Simulation summary

When AuGaTe2 (I-42m) is calculated with r²SCAN+rVV10, the computed bandgap is 0.7 eV.
When orthorhombic CaCr2Te4 (Imma) is calculated with r2SCAN, the magnetization M is 0.9 Bohr magnetons per atom.
We ran r2SCAN on monoclinic TiWO4 (C2/m) and found that its magnetization M is 0.0 Bohr magnetons per atom.
We ran PBE on tetragonal Sr2As2Te (I4/mmm) and found that its cell volume per atom is 29 Å³ per atom.
We ran r²SCAN+rVV10 on BeGaAsTe (R3m) and found that its formation energy from the elements is -0.4 eV atom⁻¹.
When hexagonal NaAgTe (P63/mmc) is calculated with r2SCAN, the D_calc is 5.42 g/cm3, the ΔE vs. competing phases is 31 meV per atom and the cohesive energy per atom is 2.70 eV atom⁻¹.
When monoclinic Li8Bi2O7 (Cm) (pH: 7) is calculated with a Pourbaix diagram (r²SCAN, with tabulated energies of ions and oxides), the thermodynamic driving force for aqueous decomposition at pH 7 and a potential of 1.23 V is 0.61 eV atom⁻¹, the fraction of atoms, not counting oxygen and hydrogen, that pass into solution or the gas phase at pH 7 and a potential of 1.23 V is 80 % and the volume of O-bearing solid corrosion products normalized to the volume of material consumed (pH 7, 1.23 V) is 0.4.
When CoPS (pyrite-type derivative) is measured, the density is 5.08 g/cm³ (298 K, tetragonal, X-ray density). We ran r²SCAN+rVV10 on orthorhombic cobalt phosphosulphide (CoPS) (Pca21) and found that its D_calc is 5.18 g/cm3, its ΔE vs. competing phases is -104 meV per atom and its cohesive energy per atom is 4.52 eV atom⁻¹.
When perovskite thulium chromite is calculated with PBE, the D_calc is 8.26 g/cm3 and the ΔE vs. competing phases is -15 meV per atom.
When orthorhombic CuNiCl3 (Cmcm) is calculated with PBE, the computed bandgap is 0.6 eV.
When YAlF6 (R-3) is calculated with r²SCAN0, the computed bandgap is 11.2 eV.
When trigonal Na2Al2O(BO3)2 (P-31c) is calculated with r2SCAN, the formation energy from the elements is -2.8 eV atom⁻¹.
When Cs2HfTe2Se (C2221) is calculated with r2SCAN, the D_calc is 5.03 g/cm3, the ΔE vs. competing phases is -7 meV per atom and the cohesive energy per atom is 3.84 eV atom⁻¹.
When KEuO2 (R-3m) is calculated with HSE06, the formation energy from the elements is -2.4 eV atom⁻¹.
We ran r2SCAN on tetragonal Cs6Cr5S8 (I4mm) and found that its largest atom-resolved magnetic moment is 3.13 Bohr magnetons, its net magnetization is 0.00 T and its ferromagnetic stabilization energy relative to the lowest competing magnetic order is -328 meV per magnetic atom.
When orthorhombic GeH3I (Cmc21) is calculated with rev-vdW-DF2, the cell volume per atom is 20 Å³ per atom.
When tetragonal HgCdB4O8 (P-4) is calculated with r2SCAN, the cell volume per atom is 9 Å³ per atom.
We ran r2SCAN on ZrNiAl2 (Cmcm) and found that its D_calc is 5.41 g/cm3, its ΔE vs. competing phases is 6 meV per atom, its cohesive energy per atom is 5.05 eV atom⁻¹ and its density of states at the Fermi level is 0.36 per eV per atom.
We ran HSEsol on orthorhombic Cs3Li3TeSe2 (Pmmn) and found that its formation energy from the elements is -1.3 eV atom⁻¹.
When tetragonal Co12Zn4C3 (P4/mmm) is calculated with r2SCAN, the formation energy from the elements is 0.1 eV atom⁻¹.
When rhombohedral ZnCr2TeSe3 (R-3m) is calculated with r2SCAN, the D_calc is 5.71 g/cm3, the ΔE vs. competing phases is 24 meV per atom and the cohesive energy per atom is 3.36 eV atom⁻¹.
When tetragonal MgSnP2 (P-4m2) is calculated with r²SCANh, the computed Eg^dir is 1.49 eV and the D_calc is 3.44 g/cm3.
We ran r²SCAN+rVV10 on HfZrI6 (P31m) and found that its computed bandgap is 0.1 eV.
We ran r2SCAN on tetragonal SrCu9Sn4 (I4/mcm) and found that its magnetization M is 0.0 Bohr magnetons per atom.